First-principles data

## ordered Mg0.125Zn0.875InPS in P1, (13-1)-oriented surface
r2SCAN results
surface energy σ: 0.58 J/m²

## m-HfO2
HSE06 results
calculated minimum direct band gap: 5.79 eV
ρ_calc: 10.08 g/cc
ΔE vs. competing phases: -378 meV/atom
lab value: smallest direct gap = 5.61 eV (monoclinic, powder, 300 K, diffuse reflectance), density = 10.108 g/cm³ (monoclinic, baddeleyite type, 298 K, X-ray density)

## Ca4Ta6O19 in I23, H_i
the study of a defect (r2SCAN, against HSE06's band edges, with one trapped carrier's self-interaction removed) results
E_f(defect) at E_F = (E_V + E_C)/2 for the most favorable chemical potentials: -0.58 eV

## NaMg31Ge16 in I-43m
r2SCAN results
compression modulus: 54 GPa

## Fe12Rh in R-3
r2SCAN results
compression modulus: 180 GPa

## Hf15VO32 in Cm, (001)-oriented surface
r2SCAN results
surface energy σ: 1.20 J/m²

## NaPrSe2 in R-3m
r2SCAN results
remark: 4f moments left out
magnetic moment per atom: 0.00 μB per atom

## Lu24Cu23SbO72 in P-1
r2SCAN+U results
calculated E_gap: 0.34 eV

## Sm2ZrS5 in Pnma
HSE06 results
remark: 4f levels left out
calculated minimum direct band gap: 1.86 eV
calculated E_g (with SOC): 1.84 eV

## Ba7GeTa16O48 in P31m
PBEsol results
ρ_calc: 7.04 g/cc
ΔE vs. competing phases: 28 meV/atom

## CdBe4Te5 in I-4
r2SCAN results
average volume per atom: 24.8 Å^3/atom

## Zr5C3N2 in R-3m
PBEsol results
rigidity modulus: 182 GPa
Young's modulus: 440 GPa

## ordered Mg0.75Zn0.25FeP4O12 in P2
r2SCAN+U results
ρ_calc: 3.13 g/cc
ΔE vs. competing phases: 0 meV/atom

## Hf2NbIn in P4/mmm, (001) surface
r2SCAN results
r2SCAN molecular adsorption energy of H2O: -0.82 eV

## Mg3ScO4 in Pm-3m, (310)-oriented surface
r2SCAN results
surface energy σ: 0.56 J/m²

## FeRh4 in I4/m
r2SCAN results
compression modulus: 250 GPa